Computed values

DFT-PBEsol gives HfPdSi [Pnma] a lattice parameter along the a axis of 6.519 Å, a lattice parameter b of 3.852 Å and a c-axis lattice parameter of 7.518 Å. When it is measured, a = 6.57, b = 3.874, c = 7.565 Å (diffraction, on the paper's own axes).
WC predicts that Y$_{2}$ScIn$_{3}$N$_{6}$ [C2] (remark: doubtful: it includes the strain energy of another functional's geometry) has a formation energy of -1.1 eV per atom.
r2SCAN+rVV10 gives a two-dimensional crystal of SnO [Pmn2$_{1}$] (number of layers: 1) a calculated band gap E$_{g}$ of 2.9 eV. In experiments on SnO (P4/nmm), the optical gap is 4.2 eV (nanostructure, 1 layer, electron energy-loss onset).
DFT-PBEsol predicts that wurtzite CuCl(11$\bar{2}$0) [P6$_{3}$mc] (7.4 Å thick film) has an average nearest-neighbour interatomic distance of 2.235 Å, a separation of the film's two opposite outermost atomic planes of 5.538 Å and a smallest interatomic separation of 2.224 Å.
r2SCAN+SOC predicts that the (110) surface of LaB5C [P4mm] (8.8 Å film) (remark: doubtful: it includes the strain energy of another functional's geometry) has a surface formation energy of 2.0 J m-2.
DFT-PBE predicts that a two-dimensional crystal of TiS$_{2}$ has an E$_{vac}$ − E$_{VBM}$ of 6.8 eV.
optB88-vdW gives a two-dimensional crystal of 1T-TaSe$_{2}$ [P$\bar{3}$m1] (number of layers: 1) a DOS near E$_{F}$ (about ±0.2 eV) of 0.622 states/eV per atom.
HSE03 predicts that chalcopyrite CuInS$_{2}$(110) [I$\bar{4}$2d] (7.8 Å thick film) has a calculated band gap E$_{g}$ of 1.6 eV. In experiments on bulk CuInS2 (chalcopyrite, I-42d), the band gap is 1.6 eV (single crystal, optical absorption).
SevenNet-0 (machine-learned potential) gives AuZnGa [P$\bar{6}$2m] an atomic volume of 18 Å³ per atom.
HSEsol gives α-SnSe [Pnma] a calculated band gap E$_{g}$ of 1.0 eV. When it is measured, the band gap is 0.9 eV (Pnma, indirect).
DFT-PBEsol gives the (100) surface of PtNiGe2 [Pmn21] (7.2 Å film) a DOS near E$_{F}$ (about ±0.4 eV) of 0.511 states/eV per atom.
DFT-PBEsol gives NiAs-type TiAs(11$\bar{2}$0) [P6$_{3}$/mmc] (9.0 Å thick film) a DOS near E$_{F}$ (about ±0.4 eV) of 0.799 states/eV per atom.
DFT-PBEsol predicts that substitutional O on the N site in HfZrN [Pmn2$_{1}$] (1 in every 8 substituted) has a DOS near E$_{F}$ (about ±0.4 eV) of 0.452 states/eV per atom.
r2SCAN0 predicts that substitutional In on the Mn site in MnCr$_{2}$S$_{4}$ [I4$_{1}$/amd] (1 in every 4 substituted) (remark: doubtful: the moment doesn't fit the electron count, so bands are partly filled on this k-mesh) has a calculated largest gap near E$_{F}$ of 1.655 eV, a calculated HOMO-LUMO gap of 0.000 eV, a total spin moment m$_{s}$ of the cell of 9.5 μB and a max. atomic spin moment m$_{s}$ of 4.458 μB.
DFT (LDA) gives Zr$_{2}$TiS$_{3}$Se$_{3}$ [R3] (remark: doubtful: it includes the strain energy of another functional's geometry) a formation energy of -1.5 eV per atom.
DFT-PBEsol predicts that Sc$_{2}$TiRu$_{3}$ [P$\bar{3}$m1] has an atomic volume of 15 Å³ per atom.